First-principles data

DFT-PBEsol predicts that the (010) surface of IrTe2 (C2/m) (8.0 Å film) has a vacuum work function of 4.87 eV. Experimentally, IrTe2 (P-3m1) has a work function of 5.3 eV (single crystal, (001) face, 298 K, photoemission secondary-electron edge). DFT-r2SCAN gives Ga incorporated on the Ge sublattice (Ga_Ge) in GeSi3W2 (No. 8) (doped with 16.7% gallium) a lattice parameter a of 8.547 Å, a unit-cell parameter b of 3.238 Å, a lattice parameter c of 6.478 Å, an avg. dopant–NN distance (10 neighbors) of 2.658 Å and a lattice volume change on a per-atom basis of -0.007 %. DFT-r2SCAN gives epsilon-FeSi(001) (No. 198) (thickness t = 6.6 Å) a maximum atom-resolved spin moment of 2.330 Bohr magnetons. DFT-PBE predicts that a nanosheet of SSeW (No. 164) (thickness 1 layer) has a calculated Eg of 1.80 eV. Experimentally, SSeW (P3m1) has an optical gap of 1.84 eV (film, 1 layer, photoluminescence band centre). WC gives TaW2(10-10) (No. 164) (thickness t = 7.9 Å) a vacuum work function of 4.42 eV. PW91 predicts that AgSnSe2 (R-3m) has an electronic density of states near the Fermi level (within about 0.4 eV) of 0.262 states/eV per atom. PET-OMAD-S+D3(BJ) (machine-learned potential) predicts that S6SeSn4Te (No. 160) has a heat of formation of -0.48 eV/atom. DFT-PBEsol gives Li incorporated on the Au sublattice (Li_Au) in AuLaSn (No. 186) (8.33% Li doping, +1.2% biaxial strain in the (0001) plane) a lattice parameter a of 4.810 Å, a lattice parameter c of 7.632 Å, an avg. dopant–NN distance (7 neighbors) of 3.042 Å and a lattice volume change on a per-atom basis of -0.015 %.